Calculated properties

When TaSiC2 (space group R3m, #160) is calculated with r2SCAN meta-GGA, the compression modulus is 211 GPa.
We ran DFT (PBEsol) on SnZn3O4 (space group P3m1) and found that its heat of formation is -1.35 eV/atom.
When CaTiO2Te (space group P3m1, #156) (+2.25% [0001]/[1-100] shear strain) is calculated with SevenNet-0 (machine-learned potential) (remark: without LO-TO splitting), the highest-frequency Γ mode without LO–TO splitting is 530 cm^-1.
When Pb3Sn (space group C2/m, #12) is calculated with WC, the softest optical mode frequency at q = 0 (negative if unstable) is 23.24 cm^-1.
We ran r2SCAN meta-GGA on AlB3P4 (space group P-43m, #215) (+1.5% [111] uniaxial strain) and found that its calculated bandgap energy is 1.00 eV.
We ran GFN1-xTB (tight binding) on SnSi2Ge3 (space group P3m1, #156) and found that its C44 is 22.40 GPa.
We ran LAK on Ca3O2Se (space group P-3m1, #164) and found that its heat of formation is -2.71 eV/atom.
When Si7C (space group P-43m, #215) is calculated with DFT (PBEsol), the atomic volume is 17.2 Å³/atom.
We ran WC on In2AlSb3 (space group P3m1, #156) (+2% [11-20] uniaxial strain, lateral dimensions fixed) and found that its calculated bandgap energy is 0.19 eV.
When Os (space group P63/mmc, #194) ((0001) biaxial strain, ε = +1.5%) is calculated with PET-OMat-S (machine-learned potential), the atomic volume is 14.7 Å³/atom. When unstrained Os (P63/mmc) is measured, the volume is 13.99 Å³/atom (diffraction).
We ran PBE0@PBE on Ge3Si3N8 (space group Imm2, #44) (+2.25% [100] uniaxial strain, lateral dimensions fixed) and found that its calculated bandgap energy is 3.77 eV.
We ran DFT (PBEsol) on Pb3HfSn2S9 (space group Cmmm) and found that its heat of formation is -0.44 eV/atom.
We ran r2SCAN meta-GGA on InGaNAs (space group R3m) and found that its DOS within ~0.2 eV of E_F is 0.212 states/eV per atom.
When TaMo3S5Te3 (space group Pm, #6) (+0.8% [100] uniaxial strain) is calculated with DFT-LDA, the DOS within ~0.4 eV of E_F is 0.309 states/eV per atom.
When Sn2CGe (space group R3m, #160) ((0001) biaxial strain, ε = +1.5%) is calculated with DFT-LDA, the perpendicular strain ε_⊥ along the (0001) normal is -0.827 %.
When ScAlO3 (space group C2/m) is calculated with MACE-MPA-0 (machine-learned potential) (remark: without LO-TO splitting), the highest-frequency Γ mode without LO–TO splitting is 727 cm^-1.
When Y2Ga2AlInN6 (space group P1, #1) (ordered, space group P1, 71% unlike pairs) is calculated with PET-MAD-S 1.6+D3(BJ) (machine-learned potential), the atomic volume is 13.6 Å³/atom.
When SnGe3Te4 (space group Pm, #6) ((001) biaxial strain, ε = -3%) is calculated with rev-vdW-DF2 (remark: doubtful), the DOS within ~0.2 eV of E_F is 0.097 states/eV per atom.
We ran DFT (PBEsol) on Hf3N4 (space group Fd-3m, #227) and found that its atomic volume is 12.9 Å³/atom. In experiments on Hf3N4 (I-43d), the volume is 10.75 Å³/atom (diffraction).
We ran GLLB-SC on Sr2SnTiO6 (space group Fm-3m) (at 10 GPa) (remark: doubtful) and found that its harmonic average of the effective mass of holes over crystal directions is 1.565 m₀.
We ran MACE-MPA-0 (machine-learned potential) on CaIrO3-type Ga2O3 (space group Cmcm) and found that its relative energy vs. the R-3c polymorph is 238.0 meV per atom.
When MoP (space group P-6m2) (+1.2% biaxial strain in the (0001) plane) is calculated with DFT (PBE), the DOS within ~0.2 eV of E_F is 0.438 states/eV per atom, the ⟨v_F⟩ is 5.661 10⁵ m/s, the strain energy is 4.562 meV per atom and the mean in-plane stress (negative in compression) is 4.302 GPa.
When Zn2Ga2C3 (space group R3m, #160) is calculated with DFT (PBEsol), the heat of formation is 0.81 eV/atom.
When GeSiN2O (space group Cc, #9) (+1% [010] uniaxial strain) is calculated with HSE06@PBE, the calculated minimum direct energy gap is 5.402 eV.
When Ge7Si (space group Pmn21, #31) is calculated with DFT-LDA, the atomic volume is 21.5 Å³/atom.
When zinc-blende ZnTe ((001) biaxial strain, ε = +1.2%) is calculated with DFT (PBE) (remark: without LO-TO splitting), the highest-frequency Γ mode without LO–TO splitting is 165 cm^-1. Experiment gives unstrained ZnTe (zinc blende, F-43m) a highest zone-centre phonon of 177 cm⁻¹ (single crystal, 300 K, off-resonance Raman).
When ZrPtSi4 (space group Amm2) is calculated with WC, the DOS within ~0.2 eV of E_F is 0.470 states/eV per atom.
We ran HSE06 hybrid DFT on a freestanding sheet of BiAs5Se2Te7 (same cell size and shape as BiSb5Se2Te7) and found that its ionization energy is 5.65 eV.
When Fe2PtNi (space group I4/mmm, #139) is calculated with DFT (PBEsol), the magnetization M is 1.59 μ_B/atom.
When Au2Al5 (space group I4/mmm, #139) (under an applied pressure of 8 GPa) is calculated with SevenNet-l3i5 (machine-learned potential), the atomic volume is 15.6 Å³/atom.
When HfZrSi2O8 (space group I-4m2) (-1.2% uniaxial strain along [100]) is calculated with DFT (PBE) (remark: doubtful), the effective mass of electrons is 2.00 m₀.
When Pb2GeSe3 (space group P3m1) (P3m1 order with 33% unlike pairs) is calculated with PET-MAD-S 1.6 (machine-learned potential), the atomic volume is 27.2 Å³/atom.